Computed values

kesterite-type Cu₂ZnSiSe₄ by r²SCAN -> unit-cell edge length a 5.559 Å, cell length c 10.94 Å, ρ_calc 5.269 g/cm^3, average distance from each atom to its closest neighbor 2.353 Å [lab value: Cu2ZnSiSe4 (orthorhombic wurtz-stannite, Pmn21): density = 5.25 g/cm³ (calculated from X-ray cell)]
hP12-WB₂, external pressure of 8 GPa by PBEsol -> unit-cell edge length a 2.977 Å, cell length c 13.85 Å, ρ_calc 12.83 g/cm^3, average distance from each atom to its closest neighbor 1.919 Å, avg. NN distance at the W site (10 neighbors) 2.319 Å [lab value: WB2 (P63/mmc) at ambient pressure: a = 2.983, c = 13.879 Å (X-ray diffraction); WB2 (hexagonal) at ambient pressure: density = 12.75 g/cm³]
CuGaS₂ (space group R3̄m), -1.5% equibiaxial strain in (0001) by r²SCAN -> unit-cell edge length a 3.474 Å, cell length c 17.60 Å, ρ_calc 5.347 g/cm^3, average distance from each atom to its closest neighbor 2.478 Å, distance from gallium to the closest atom in its first coordination shell 2.471 Å, d_max from Ga to its first coordination shell 2.471 Å [lab value: unstrained CuGaS2 (gallite, I-42d): density = 4.35 g/cm³ (calculated from X-ray cell)]
NbRuO₄ (space group Cmmm), -1% equibiaxial strain in (010) by r²SCAN -> unit-cell edge length a 6.443 Å, lattice constant b 6.637 Å, cell length c 3.095 Å, ρ_calc 6.474 g/cm^3, average distance from each atom to its closest neighbor 1.986 Å, distance from oxygen to the closest atom in its first coordination shell 1.967 Å